Formula	Symmetry	Case	lab value	Functional	Remark	Result
monoclinic zirconium(IV) oxide(010) surface	-	5.2 Å film	bulk ZrO2 (P21/c): band gap = 5.5 eV	HSE06@PBE	-	calculated E_gap 3.70 eV
wurtzite indium mononitride	-	neutral N self-interstitial (N_i), 36-atom cell, N-rich	-	PET-OMat-S (machine-learned potential)	-	formation enthalpy 3.12 eV
GaInPSb	Cm	-	-	PBE	doubtful: it includes the strain energy of another functional's geometry	formation energy -0.18 eV per atom
CoFe2Pd	P4/mmm	-	-	EAM (force field)	-	GH 38.47 GPa; Young's modulus (Voigt–Reuss–Hill average) 106.7 GPa; elastic stiffness constant C11 223.9 GPa; elastic stiffness constant C12 127.2 GPa; elastic stiffness constant C13 158.8 GPa; elastic stiffness constant C33 152.1 GPa
fcc metallic silver	-	-	-	WC	-	average DOS within approximately ±0.4 eV of the Fermi level 0.292 states/eV per atom
corundum-type diindium trioxide	R-3c	-	band gap = 3.0 eV (corundum type, approximate)	HSE06@PBE	-	calculated E_gap 2.72 eV
2H-plumbous iodide	P-3m1	2D sheet, 3 layers	-	PBE+D3(BJ)	-	cleavage energy 0.21 J/m^2
TiSiO4 (titanium orthosilicate)	F-43m	In at the Ti position (In_Ti), 1 in 4	-	PBEsol	-	unit-cell edge length a 8.016 Å; ⟨dNN⟩ (dopant site, 4-fold coordination) 1.979 Å; relative change in volume per atom 4.149 %